Calculated properties

Within PBEsol, NbWO4 in Cmmm (+1.5% uniaxial strain along [100], other dimensions held) is found to have a density of states within about 0.2 eV of the Fermi energy of 0.482 states/eV per atom, a strain energy of 5.060 meV atom⁻¹ and a tension-positive uniaxial stress of 9.758 GPa.
Within PBE, tetragonal SrAl2ZrO6 in P4/mmm, No. 123 is found to have a mh* (harmonic average over directions) of 0.800 m_e, a modulus of rigidity (Hill average) of 131.8 GPa, a Young's modulus E in the Hill approximation of 321.6 GPa, a C11 of 345.0 GPa and a C12 of 132.9 GPa.
Within PET-OMat-S+D3(BJ) (machine-learned potential), orthorhombic ordered Ge0.5Si0.5O2 in Fmmm, No. 69 (under 12 GPa) is found to have a V/N of 17.7 Å³/atom.
Within optB88-vdW, monoclinic CdAsTe3 in C2/m, No. 12 is found to have a calculated bandgap of 0.00 eV.
orthorhombic ordered SrZr0.5Ti0.5O3 in Amm2, No. 38 was studied in rigid-ion Morse (force field) (remark: doubtful), where its modulus of rigidity (Hill average) equals 101.4 GPa, its Young's modulus E in the Hill approximation equals 254.9 GPa, its VRH Poisson's ratio equals 0.257, its longitudinal sound velocity vl (polycrystalline) equals 7.781 km s⁻¹, its transverse wave speed cT in a polycrystalline solid equals 4.452 km s⁻¹ and its Debye characteristic temperature from elastic data equals 621.3 K.
tetragonal Fe2PtPd in I4/mmm, No. 139 was studied in LDA (remark: doubtful: it includes the strain energy of another functional's geometry), where its E_form equals -0.09 eV atom⁻¹.
As measured, Na2MnCl4 (Pbam) has a = 6.93, b = 11.86, c = 3.86 Å (diffraction, on the paper's own axes). As measured, unstrained Na2MnCl4 (Sr2PbO4 type, Pbam) has a density of 2.53 g/cm³ (single crystal, flotation in toluene). Within PBE, orthorhombic Na2MnCl4 in Pbam, No. 55 (+1.5% [001] uniaxial strain) is found to have a lattice parameter a of 6.959 Å, a unit-cell parameter b of 11.95 Å, a c of 3.930 Å, a D_calc of 2.466 g/cm^3, a ⟨dNN⟩ of 2.624 Å and a minimum distance from Mn to its nearest neighbors of 2.485 Å.
Within PBEsol, orthorhombic Hf3SiO8 in Cmmm, No. 65 (Pmmn atomic arrangement) is found to have a V/N of 11.1 Å³/atom.
Mg4Ag3Au in Im-3m was studied in r2SCAN, where its lattice parameter a equals 6.584 Å, its D_calc equals 7.188 g/cm^3, its ⟨dNN⟩ equals 2.851 Å, its minimum distance from Mg to its nearest neighbors equals 2.851 Å and its longest Mg bond length in the first coordination shell equals 2.851 Å.
Within MACE-MPA-0 (machine-learned potential), SnGe4Se5 in Cm (-1% biaxial strain in the (001) plane) is found to have a strain energy of 0.836 meV atom⁻¹ and an average in-plane normal stress (+ tensile, − compressive) of -0.547 GPa.
orthorhombic ZrVSiGe in Pmm2, No. 25 (under 2.5 GPa) was studied in PBEsol, where its longest Ge bond length in the first coordination shell equals 3.073 Å and its volumetric strain equals -1.701 %.
Within PBEsol, TiCd in Pm-3m is found to have an E_form of 0.05 eV atom⁻¹.
Within LAK, hexagonal Pt3In2 in P63/mmc, No. 194 (-1.5% [0001] uniaxial strain) is found to have a V/N of 19.8 Å³/atom.
Within SCAN, trigonal GaAl2Sb3 in P3m1, No. 156 is found to have a calculated minimum direct energy gap of 0.451 eV.
Within PBEsol, tetragonal CsAg2In2As3 in P-4m2, No. 115 (+0.75% (001) biaxial strain) is found to have a strain energy of 0.491 meV atom⁻¹ and an average in-plane normal stress (+ tensile, − compressive) of 0.344 GPa.
tetragonal Sc2Ga2YN5 in I-4m2, No. 119 was studied in SevenNet-l3i5 (machine-learned potential), where its V/N equals 14.2 Å³/atom.